DFT results

HfV2H4 (I41/a, tetragonal), (100)-plane biaxial strain: -2% by DFT-PBE → density of electronic states g(E) within roughly 0.4 eV on either side of the Fermi level 0.476 states/eV per atom, E_strain 5.368 meV/atom, ⟨σ∥⟩ (tension positive) -5.160 GPa
ilmenite-type manganese metastannate by DFT-PBEsol → unit-cell parameter a 5.358 Å, c-axis length 14.44 Å, density 6.153 g/cm3, ⟨dNN⟩ 2.061 Å, minimum first-shell distance around Sn 2.051 Å, longest Sn bond length in the first coordination shell 2.130 Å; vs observed: a = 5.359, c = 14.505 Å (diffraction)
BaPbTi2O6 (P4/mmm, tetragonal), fixed BaPbSn2O6 cell by DFT (r2SCAN) → ⟨dNN⟩ 2.210 Å, mean distance d_avg of the 6 nearest atoms from the Ti site 2.052 Å
Hg2Mg3S4Se (R3m, rhombohedral), (0001)-plane biaxial strain: +2% by DFT-PBEsol → lattice strain perpendicular to the (0001) planes -2.082 %
ZrGe2SiS8 (Imm2), at 4 GPa by DFT (r2SCAN) → density of electronic states g(E) within roughly 0.4 eV on either side of the Fermi level 0.196 states/eV per atom
Cu2GaAlO4 (P-3m1, trigonal), (0001) in-plane biaxial strain of +3%, no out-of-plane cell relaxation by GW (G0W0@PBE) → calculated Eg (direct) 3.002 eV
diamond cubic elemental silicon by PET-OMAD-S (machine-learned potential) → cell volume per atom 20 A^3/atom; vs observed: volume = 20.02 Å³/atom (298 K, diffraction)
YReRu2Si2 (Cmmm, orthorhombic) by SevenNet-0 (machine-learned potential) → heat of formation -0.6 eV/atom
face-centered cubic metallic rhodium by DFT-PBEsol → unit-cell parameter a 3.779 Å, density 12.66 g/cm3, ⟨dNN⟩ 2.672 Å, minimum first-shell distance around Rh 2.672 Å, longest Rh bond length in the first coordination shell 2.672 Å; vs observed: a = 3.82 Å (fcc), density = 12.45 g/cm³ (fcc)
In2GaAs3 (C2221, orthorhombic) by DFT-PBE → calculated Eg 0.0 eV
Se (C2/m) by PBE+D3(BJ) → relative energy vs. the P3121 polymorph 99.01 meV/atom
Ni3Sn2Sb2 (C2/m), -1.5% uniaxial strain along [001] by DFT (LDA) → cell volume per atom 17 A^3/atom
germanium, 2D form by DFT (LDA) (remark: doubtful) → density of electronic states g(E) within roughly 0.2 eV on either side of the Fermi level 0.153 states/eV per atom
Sc2Ge2S5, sheet by DFT-PBE → unit-cell parameter a 3.787 Å, ⟨dNN⟩ 2.609 Å, separation of the outermost nuclei along the surface normal 12.18 Å
CdHgSTe (P3m1, trigonal) by DFT-PBE (remark: doubtful) → G_Hill 12.01 GPa, isotropic Young's modulus in the Voigt–Reuss–Hill (VRH) scheme 32.78 GPa, single-crystal elastic constant C11 54.88 GPa, single-crystal elastic constant C12 35.54 GPa, single-crystal elastic constant C13 27.60 GPa, single-crystal elastic constant C33 73.55 GPa
titanium orthosilicate (Cmmm, orthorhombic) by MS2 (remark: doubtful: it includes the strain energy of another functional's geometry) → heat of formation -2.8 eV/atom
Tl2Li2SnS4 (Ibam, orthorhombic) by DFT-PBE → cell volume per atom 25 A^3/atom
magnesite (MgCO3) (R-3c) by GW (G0W0@PBEsol) → calculated Eg 8.2 eV
IrNi3Si4 (R3, rhombohedral) by MACE-MPA-0 (machine-learned potential) → heat of formation -0.5 eV/atom
VTiGe2 (Cmmm, orthorhombic) by DFT-PBE → cell volume per atom 15 A^3/atom
4H-carborundum (P63mc, hexagonal), P63mc configuration 1 prior to optimization by EDIP (force field) → cell volume per atom 10 A^3/atom; vs observed: SiC (R3m): volume = 10.33 Å³/atom (diffraction)
Cd2STe (P3m1, trigonal) by DFT-PBE (remark: doubtful: the gap is so narrow that the bands may be crossed or inverted) → calculated Eg (direct) 0.044 eV
antiperovskite Fe3RhN, (001) in-plane biaxial strain of +1%, no out-of-plane cell relaxation by DFT-PBEsol → density of electronic states g(E) within roughly 0.2 eV on either side of the Fermi level 1.052 states/eV per atom, electron spin polarization in an energy window around EF -21.27 %, largest local magnetic moment (spin contribution) 2.467 Bohr magnetons, E_strain 3.089 meV/atom, ⟨σ∥⟩ (tension positive) 4.619 GPa
1T-hafnium disulphide (P-3m1, trigonal) by PBE+D3(BJ) → G_Hill 28.75 GPa, isotropic Young's modulus in the Voigt–Reuss–Hill (VRH) scheme 69.62 GPa, single-crystal elastic constant C11 146.5 GPa, single-crystal elastic constant C12 27.15 GPa, single-crystal elastic constant C13 8.37 GPa
MgO (F-43m), on the lattice of ZnO by DFT-PBEsol → ⟨dNN⟩ 1.970 Å, mean distance d_avg of the 4 nearest atoms from the Mg site 1.970 Å
Sr2ZrCAs4 (C2/m, monoclinic) by DFT-PBE → heat of formation -0.1 eV/atom
Zn2VAsO7 (C2/m, monoclinic), C2/m ordering, 100% unlike pairs by PBE0 → calculated Eg 4.9 eV
Cd5HgSe2Te4 (P3m1, trigonal) by PET-MAD-S 1.6 (machine-learned potential) → single-crystal elastic constant C44 8.25 GPa, Hill-averaged Poisson ratio 0.378, polycrystalline longitudinal sound velocity 3.019 km s⁻¹, transverse acoustic velocity vT in polycrystalline form 1.337 km s⁻¹, Debye temperature derived from elastic moduli 139.9 K
pyrite-type SiO2 (Pa-3) by DFT (r2SCAN) → cell volume per atom 7 A^3/atom; vs observed: SiO2 (P3121): volume = 12.58 Å³/atom (diffraction)
BiCoS3 (P4mm), -1% uniaxial strain along [001] by PET-OMat-S (machine-learned potential) (remark: doubtful: it relaxed to a cell whose proportions differ from the given one's by over 8%) → cell volume per atom 20 A^3/atom
Nb3AsP2 (Cm), Cm order with 25% unlike pairs by DFT-PBEsol → density of electronic states g(E) within roughly 0.4 eV on either side of the Fermi level 0.277 states/eV per atom
NbSi4C5 (I-4m2, tetragonal) by DFT-PBE → cell volume per atom 11 A^3/atom